Simulation summary

Task: estimate the DFT (LDA) result for a sheet of WS2.
Answer: length of lattice vector a 3.122 Å and vertical distance between the top and bottom atoms 3.119 Å

Q: What does DFT-PBEsol give for an As$_{\mathrm{Sn}}$ center (site 3 of 4) in monoclinic ordered Ge$_{0.2}$Sn$_{0.8}$ (space group C2/m, monoclinic) (site fraction 1/24)?
A: The length of lattice vector a is 7.793 Å, the b is 4.490 Å, the unit cell dimension c is 18.59 Å, the avg. dopant–NN distance (4 neighbors) is 2.710 Å and the change in cell volume per atom is -0.610 %.

Q: What does DFT-PBEsol give for AlSb (space group F-43m)?
A: The length of lattice vector a is 6.168 Å, the ρ$_{calc}$ is 4.210 g/cc, the avg. NN distance r$_{NN}$ is 2.671 Å and the mean interatomic distance between antimony and its 4 nearest neighbouring atoms is 2.671 Å.
In the lab, AlSb (F-43m) shows a = 6.136 Å (zincblende, 298 K) and a density of 4.28 g/cm³.

Task: estimate the DFT-PBE result for a Ga$_{\mathrm{Be}}$ center in rhombohedral BeGeAs$_2$ (space group R3m, rhombohedral) (site fraction 1/7).
Answer: length of lattice vector a 3.907 Å, unit cell dimension c 19.07 Å, avg. dopant–NN distance (4 neighbors) 2.491 Å and change in cell volume per atom 2.942 %

Task: estimate the DFT-PBEsol result for monoclinic AlNbO$_4$ (aluminum orthoniobate) (space group P2$_1$, monoclinic).
Answer: length of lattice vector a 4.890 Å, b 4.722 Å, unit cell dimension c 5.119 Å, ρ$_{calc}$ 5.208 g/cc, avg. NN distance r$_{NN}$ 1.902 Å and conventional unit cell angle β 97.28 deg

Q: What does DFT-PBEsol give for an As$_{\mathrm{Ge}}$ center (site 1 of 13) in trigonal ordered Ge$_{0.8125}$Si$_{0.1875}$ (space group P3m1, trigonal) (2.56% As-doped)?
A: The length of lattice vector a is 3.987 Å, the unit cell dimension c is 26.07 Å, the avg. dopant–NN distance (4 neighbors) is 2.472 Å and the change in cell volume per atom is 0.358 %.

Task: estimate the DFT-PBE result for monoclinic Li$_5$SbO$_5$ (space group C2/m, monoclinic).
Answer: length of lattice vector a 9.790 Å, b 4.060 Å and unit cell dimension c 5.858 Å
Experimentally, it has a = 9.724, b = 3.984, c = 5.792 Å (powder neutron diffraction, on the paper's own axes).

Q: What does DFT-PBEsol give for Ni substituting for Co in hcp Co (space group P63/mmc) (1 in 36)?
A: The length of lattice vector a is 2.456 Å, the unit cell dimension c is 3.961 Å, the avg. dopant–NN distance (12 neighbors) is 2.447 Å and the change in cell volume per atom is 0.059 %.

Task: estimate the DFT-PBE result for As substituting for Si (site 2 of 2) in Ba2AgSi3 (space group Fddd) (1 in 12).
Answer: length of lattice vector a 8.638 Å, b 15.02 Å, unit cell dimension c 19.85 Å, avg. dopant–NN distance (3 neighbors) 2.577 Å and change in cell volume per atom 0.197 %

Q: What does DFT-PBE give for monoclinic Ta$_2$O$_5$ (ditantalum pentoxide) (space group C2/m, monoclinic)?
A: The length of lattice vector a is 8.672 Å, the b is 6.742 Å, the unit cell dimension c is 5.929 Å, the ρ$_{calc}$ is 5.663 g/cc, the avg. NN distance r$_{NN}$ is 1.888 Å and the conventional unit cell angle β is 131.6 deg.
As measured, Ta2O5 (α, tetragonal) has a density of 8.53 g/cm³ (X-ray).

Task: estimate the DFT-PBEsol result for a W$_{\mathrm{Zr}}$ center in cubic zirconium(III) nitride (site fraction 1/16).
Answer: length of lattice vector a 4.537 Å, avg. dopant–NN distance (6 neighbors) 2.253 Å and change in cell volume per atom -1.175 %

Q: What does DFT-PBE give for As substituting for Si (site 2 of 4) in Zr4RuPt3Si4 (space group Pm) (1 in 8)?
A: The length of lattice vector a is 6.637 Å, the b is 3.937 Å, the unit cell dimension c is 7.602 Å, the avg. dopant–NN distance (9 neighbors) is 2.718 Å and the change in cell volume per atom is 0.617 %.

Task: estimate the DFT-PBE result for a Sb$_{\mathrm{Si}}$ center in trigonal ordered Si$_{0.5}$Ge$_{0.5}$ (space group P$\bar{3}$m1, trigonal) (site fraction 1/18).
Answer: length of lattice vector a 3.981 Å, unit cell dimension c 6.543 Å, avg. dopant–NN distance (4 neighbors) 2.636 Å and change in cell volume per atom 1.770 %

Q: What does DFT (r2SCAN) give for Sn3Si3N8 (space group Pm)?
A: The length of lattice vector a is 8.207 Å, the b is 3.142 Å and the unit cell dimension c is 8.231 Å.

Task: estimate the DFT-PBEsol result for trigonal TaNbCN (space group P3m1, trigonal).
Answer: length of lattice vector a 2.977 Å and unit cell dimension c 5.701 Å

Q: What does DFT-PBE give for an In$_{\mathrm{Zn}}$ center (site 3 of 3) in trigonal CdZnSSe (space group P3m1, trigonal) (site fraction 1/9)?
A: The length of lattice vector a is 4.140 Å, the unit cell dimension c is 20.42 Å, the avg. dopant–NN distance (4 neighbors) is 2.736 Å and the change in cell volume per atom is 2.280 %.